Task: estimate the SevenNet-l3i5+D3(BJ) (machine-learned potential) result for ScTaS6 in No. 6.
Answer: volume per atom 18.8 Å³/atom

Q: What does SevenNet-l3i5 (machine-learned potential) give for CdO in No. 136?
A: The volume per atom is 17.9 Å³/atom.
As measured, CdO (Fm-3m) has a volume of 12.95 Å³/atom (diffraction).

Task: estimate the DFT (PBEsol) result for Cd2ZnTe3 in No. 44.
Answer: volume per atom 31.9 Å³/atom

Q: What does DFT (PBEsol) give for Ge2Bi2Te5 in No. 8 (remark: doubtful: the k-mesh, or the interpolation on it, may be too coarse)?
A: The volume per atom is 31.6 Å³/atom.

Task: estimate the PBE+D3(BJ) result for WMoSe3Te in No. 156.
Answer: volume per atom 20.8 Å³/atom

Q: What does SevenNet-0 (machine-learned potential) give for In2AlAs2Sb in No. 44?
A: The volume per atom is 29.6 Å³/atom.

Task: estimate the DFT (PBEsol) result for MnZnTe2 in No. 160 (remark: not the ground state).
Answer: volume per atom 29.2 Å³/atom

Task: estimate the DFT (r2SCAN) result for CaMoO4 in No. 141.
Answer: volume per atom 15.0 Å³/atom
Measurements on CaMoO4 (I41/a) find a volume of 12.99 Å³/atom (298 K, diffraction).

Task: estimate the SCC-DFTB (tight binding) result for 2H-Ag.
Answer: volume per atom 19.3 Å³/atom
When Ag (P63/mmc) is measured, the volume is 17.81 Å³/atom (diffraction).

Task: estimate the DFT (PBEsol) result for MnCu in No. 166 (remark: doubtful).
Answer: volume per atom 10.9 Å³/atom

Q: What does PET-OMat-S (machine-learned potential) give for Fe2PtNi in Pmmm?
A: The volume per atom is 12.7 Å³/atom.

Task: estimate the PBE+D4 result for zinc blende GaP.
Answer: volume per atom 20.2 Å³/atom
Experimentally, GaP (F-43m) has a volume of 20.24 Å³/atom (diffraction).

Task: estimate the rev-vdW-DF2 result for 4H-GaSe.
Answer: volume per atom 24.8 Å³/atom
As measured, it has a volume of 24.41 Å³/atom (diffraction).

Q: What does DFT (PBEsol) give for tetragonal AgInSe2?
A: The volume per atom is 27.3 Å³/atom.
When it is measured, the volume is 27.00 Å³/atom (diffraction).

Task: estimate the DFT (r2SCAN) result for WHfO4 in No. 47.
Answer: volume per atom 11.9 Å³/atom

Task: estimate the PET-OMAD-S (machine-learned potential) result for In2Al3P2As3 in No. 160.
Answer: volume per atom 23.9 Å³/atom

Task: estimate the DFT (r2SCAN) result for NbTiO4 in No. 65.
Answer: volume per atom 11.1 Å³/atom

Task: estimate the r2SCAN+rVV10 result for Na6MnCl8 in No. 225.
Answer: volume per atom 22.6 Å³/atom
As measured, it has a volume of 23.59 Å³/atom (diffraction).

Q: What does PET-OMat-S (machine-learned potential) give for TaNb3 in Fm-3m?
A: The volume per atom is 18.3 Å³/atom.

Q: What does DFT (LDA) give for orthorhombic PtGe?
A: The volume per atom is 16.0 Å³/atom.
In experiments on it, the volume is 16.08 Å³/atom (diffraction).

Task: estimate the PET-OMat-S (machine-learned potential) result for GaAlN2 in No. 31.
Answer: volume per atom 11.2 Å³/atom

Task: estimate the DFT (PBE) result for LaY in No. 160.
Answer: volume per atom 34.8 Å³/atom

Task: estimate the MACE-MPA-0 (machine-learned potential) result for NbWSi4 in C2/m.
Answer: volume per atom 14.0 Å³/atom

Task: estimate the PET-OMAD-S (machine-learned potential) result for CuGaSSe in P3m1.
Answer: volume per atom 20.2 Å³/atom

Q: What does DFT (PBE) give for Mg2Cd3ZnO6 in No. 12?
A: The volume per atom is 11.6 Å³/atom.

Task: estimate the DFT (PBEsol) result for Y3LuO3S3 in Pm.
Answer: volume per atom 18.2 Å³/atom

Q: What does PBE+D3(BJ) give for InS in No. 194?
A: The volume per atom is 26.4 Å³/atom.
In the lab, InS (Pnnm) shows a volume of 23.29 Å³/atom (diffraction).

Q: What does EAM (force field) give for AlAg in No. 123?
A: The volume per atom is 16.7 Å³/atom.
In experiments on AlAg (R-3m), the volume is 17.18 Å³/atom (diffraction).

Task: estimate the DFT (PBEsol) result for Cs3RbBa4I12 in No. 6.
Answer: volume per atom 47.4 Å³/atom

Q: What does DFT (PBE) give for Cs2PbSnCl6 in No. 123?
A: The volume per atom is 36.7 Å³/atom.

Task: estimate the MACE-MPA-0 (machine-learned potential) result for Lu2Al2GeSi in No. 44.
Answer: volume per atom 19.8 Å³/atom

Q: What does EAM (force field) give for MgAl in No. 166?
A: The volume per atom is 19.2 Å³/atom.